DFT results

MS2 predicts that tetragonal CaMgTi₂O₆ in No. 121 (remark: doubtful) has an electron band mass of 1.19 m_e. PBE gives tetragonal Bi₂ScAlO₆ in No. 123 a cell volume per atom of 12 Å3/atom. PBEsol predicts that Hf2MoCN2 in P3m1 (-1.5% biaxial strain in the (0001) plane) has a lattice constant a of 3.124 angstrom, a c-axis length of 7.763 angstrom, a volumetric mass density of 12.47 g/cm^3, an average distance from each atom to its closest neighbor of 2.173 angstrom, a shortest N nearest-neighbour distance of 2.150 angstrom and a d_max from N to its first coordination shell of 2.295 angstrom. MACE-MPA-0 (machine-learned potential) gives rhombohedral PtCo₃GeS₂ in No. 166 (remark: without LO-TO splitting) a maximum zone-center phonon frequency (no LO-TO splitting) of 352 1/cm. PBEsol predicts that cubic Mg₂TlZn in No. 216 (in the unit cell of Mg₂TlAl) has a N(E) within ~0.2 eV of EF of 0.463 states/eV per atom and an average Fermi velocity of 11.97 10⁵ m/s. PBEsol predicts that trigonal Ba₃SiS in No. 156 (P = 2 GPa) (remark: doubtful) has a c-axis length of 7.966 angstrom. LDA gives tetragonal ordered CdS₀.₅Se₀.₅ in No. 129 a N(E) within ~0.2 eV of EF of 0.220 states/eV per atom. PBEsol gives monoclinic Ru₂FeNi in No. 12 (-2.4% (001) biaxial strain) a cell volume per atom of 12 Å3/atom. HSE06@PBE gives orthorhombic ZnPtO₃ in No. 63 (P = 4 GPa) a calculated energy band gap of 2.7 eV. PBEsol gives In3Sn in Cm a compression modulus of 39 GPa. AM05 predicts that cubic MnCoAgGe in No. 216 has a N(E) within ~0.2 eV of EF of 0.815 states/eV per atom, an average Fermi velocity of 3.456 10⁵ m/s, a spin polarisation of the electronic states near the Fermi level of -27.97 % and a maximum atom-resolved spin moment of 3.388 μB. WC gives PbTiO3 in P4mm (+2.4% biaxial strain in the (100) plane) a strain-induced change in total energy of 7.895 meV per atom and an average in-plane stress (tensile positive) of 4.054 GPa. PBE predicts that orthorhombic AuTe₂I in No. 51 ((001) in-plane biaxial strain of +2.4%, no out-of-plane cell relaxation) (remark: doubtful) has a N(E) within ~0.2 eV of EF of 0.160 states/eV per atom. vdW-DF-cx predicts that rock-salt HfC in Fm-3m has a N(E) within ~0.2 eV of EF of 0.142 states/eV per atom. PBE+D3(BJ) predicts that GeSc2Se2Te2 in R3m (at 2 GPa) has a change in cell volume of -6.178 %. PBE gives an atomically thin sheet of RuPd₄AlI₂ (biaxial strain ε∥ = +2%) a N(E) within ~0.2 eV of EF of 0.944 states/eV per atom, a strain-induced change in total energy of 5.822 meV per atom and a mean normal membrane stress (tension positive) of 1.996 N/m. rev-vdW-DF2 predicts that PbZnS2 in R-3m (-4.5% biaxial strain in the (0001) plane) has an electron band mass of 0.18 m_e. In experiments on unstrained Sb (R-3m), the highest zone-centre phonon is 155.8 cm⁻¹ (single crystal, 7 K, femtosecond pump-probe reflectivity). PBE predicts that gray antimony (Sb) (-2.25% uniaxial strain parallel to [11̄00]) (remark: without LO-TO splitting) has a maximum zone-center phonon frequency (no LO-TO splitting) of 148 1/cm. PBEsol predicts that a sheet of WS2 has an average distance from each atom to its closest neighbor of 2.401 angstrom, a geometric thickness (center to center of the outermost atoms) of 3.137 angstrom, a lattice constant a of 3.149 angstrom and an average of the 3 shortest interatomic distances from the S site of 2.401 angstrom. LDA gives cubic CrHfF₆ in No. 225 (remark: doubtful: it includes the strain energy of another functional's geometry) a heat of formation of -3.3 eV per atom. PBE predicts that rhombohedral Gd₂MnAlO₆ in No. 148 (P = 8 GPa) has a net spin moment of 1.8 Bohr magnetons per atom. rev-vdW-DF2 predicts that monoclinic PbSn₃O₄ in No. 8 has a heat of formation of -1.3 eV per atom. mBJ predicts that monoclinic SnGe₄Si₇ in No. 8 (under uniaxial strain of +2.25% in the [010] direction, other dimensions fixed) has an electron band mass of 0.33 m_e. As measured, LiAg3O2 (Ibam) has a density of 7.04 g/cm³. r2SCAN predicts that cubic LiAg₃O₂ in No. 224 has a volumetric mass density of 6.952 g/cm^3, an average distance from each atom to its closest neighbor of 2.414 angstrom, a lattice constant a of 5.574 angstrom and an average of the 4 shortest interatomic distances from the Ag site of 2.414 angstrom. LDA gives Ge2SbGaSe5 in P3m1 a cell volume per atom of 22 Å3/atom. r2SCAN gives an atomically thin sheet of In₆TeSSe₄ (uniaxial ΔL/L0 = +3.2% along the in-plane direction orthogonal to a shortest lattice vector) (remark: doubtful) an EA of 4.3 eV. r2SCAN predicts that orthorhombic ordered Ca₀.₅Sr₀.₅TiO₃ in No. 38 (-2% (001) biaxial strain) has a calculated minimum vertical band gap of 2.998 eV. BLYP predicts that monoclinic TaVO₅ in No. 10 has a calculated energy band gap of 0.6 eV. PBEsol gives cubic Ca₃BiCl₃ in No. 221 a cell volume per atom of 30 Å3/atom. PBEsol gives perovskite KNiF3 in Pm-3m (remark: not the ground state) a cell volume per atom of 13 Å3/atom. PBEsol+D3 predicts that Zn4S3O in Cm has an electron band mass of 0.18 m_e. PBE+D3(BJ) gives monoclinic Bi₂Sb₄Se₂Te₇ in No. 8 (-1.5% (100) biaxial strain) a d_max from Sb to its first coordination shell of 3.210 angstrom and a strain component in the direction normal to (100) of 0.823 %.